Computed values

Formula, Space group, Case, Theory, Remark, Result, measured
B₅P₂AsSb₂, P1, -, PET-MAD-S 1.6 (machine-learned potential), -, bulk modulus 136 GPa, -
InGa₅P₆, Pmm2, "neutral P_Ga center (site 3 of 3), 24-atom cell, from the pure elements", SevenNet-0 (machine-learned potential), -, defect formation energy 1.32 eV, -
CrGeO₄, I4₁md, "neutral v_Ge center, 36-atom cell", hybrid DFT (HSE06), -, density of states within about 0.4 eV of the Fermi level 0.017 states/eV per atom; net spin moment of the cell 8 μB; largest spin moment on one atom 2.141 μB, -
La6NiSn2, Fm-3m, "(111) surface, 5.9 Å film", hybrid DFT (HSE06), -, work function 2.81 eV, -
Rh3Cu7, C2/m, "(110) surface, 14.1 Å film", DFT-PBEsol, -, surface energy 2.18 J/m2, -
Ca₂Ta₂O₇, Fd3̄m, "Fe_Ta center, 1 in 8", DFT-PBEsol, -, net spin moment of the cell 3 μB; largest spin moment on one atom 2.108 μB, -
Li₃AlGa₂S₆, Cm, -, DFT-PBEsol, -, shear modulus (Hill average) 14.72 GPa; Young's modulus (Hill average) 40.95 GPa; highest zone-centre vibration of the computed cell 468.4 cm⁻¹; energy of mixing from LiAlS2 and LiGaS2 in the R3m structure 0.672 meV/atom; Poisson's ratio (Hill average) 0.391; longitudinal speed of sound in a polycrystal 5.249 km/s, -
GaAl₆NP₆, Cm, "Hg_Al center (site 2 of 6), 1 in 18", DFT (r2SCAN), -, lattice constant a 16.39 Å; lattice constant b 3.729 Å; lattice constant c 9.285 Å; mean distance from the doped site to its 4 nearest neighbours 2.506 Å; change in volume per atom 0.670 %, -
RbBS3, P21/c, "(001) surface, 5.6 Å film", DFT (r2SCAN), -, electron affinity 2.46 eV, -
ZrNb₂MoS₈, P3m1, "neutral Mo_Nb center (site 2 of 2), 36-atom cell, from the pure elements", mBEEF, doubtful: it includes the strain energy of another functional's geometry, defect formation energy 1.11 eV, -
Hf₂CSn(112̄0) slab, R3m, 4.9 Å film, hybrid DFT (HSE06), -, calculated band gap 0.00 eV, -
KAuSe₂, P4/mbm, -, hybrid DFT (HSE06), -, lattice constant a 7.888 Å; lattice constant c 3.691 Å; density 5.698 g/cm³; mean distance to the nearest neighbour 2.742 Å; mean distance from Se to its 2 nearest neighbours 2.480 Å, "a = 7.699, c = 3.665 Å (diffraction)"
Zr2Pd2Cu2GaAl, P-4m2, -, BEEF-vdW, -, density of states within about 0.4 eV of the Fermi level 0.416 states/eV per atom, -
CsK₂Au₃Sb₂, R3̄m, "Rb_Cs center, 1 in 4", DFT-PBEsol, -, calculated widest gap near the Fermi level 0.839 eV; calculated gap between filled and empty levels 0.839 eV, -
rocksalt GaP(001) slab, Fm3̄m, 10.2 Å film, DFT-PBEsol, -, density of states within about 0.2 eV of the Fermi level 0.500 states/eV per atom, -
Gd2S3-type Sc₂O₃, Pnma, -, DFT (r2SCAN), -, calculated band gap 2.89 eV, Sc2O3 (Ia-3): band gap 5.7 eV
K₂Na₂ThO₄, C2/m, -, rMS-RPBEl, doubtful: it includes the strain energy of another functional's geometry, energy of formation -1.99 eV/atom, -
HfNiPdSn, F4̄3m, -, DFT (r2SCAN), -, density of states within about 0.4 eV of the Fermi level 0.448 states/eV per atom; energy of mixing from HfPd2Sn and HfNi2Sn in the Fm-3m structure 38.69 meV/atom, -
YTaN2, R-3m, "(10-10) surface, 5.6 Å film", r2SCAN+SOC, -, density of states within about 0.2 eV of the Fermi level 0.401 states/eV per atom, -
Na₂PbMnCl₆, R3, "neutral Mn_Cl center (site 2 of 2), 30-atom cell", DFT (r2SCAN), -, net spin moment of the cell 19 μB; largest spin moment on one atom 4.551 μB, -
TiS₂, I4₁/amd, "Al_Ti center, 1 in 8", hybrid DFT (HSE06), -, calculated widest gap near the Fermi level 0.385 eV; calculated gap between filled and empty levels 0.000 eV, "undoped TiS2 (C6, P-3m1): optical gap 0.7 eV (298 K, Ti1+xS2, x near 0)"
SrCa₃Hf₄O₁₂, Pm, "Sb_Ca center (site 2 of 3), 1 in 6", DFT (r2SCAN), -, substitution energy 6.60 eV, -
Cs2Te3, Immm, -, DFT (r2SCAN), -, energy of formation -0.91 eV/atom, -
CdSe, P4₂/mnm, -, hybrid DFT (HSE06), -, volume 30.5 Å³/atom, CdSe (P63mc): volume 28.05 Å³/atom (diffraction)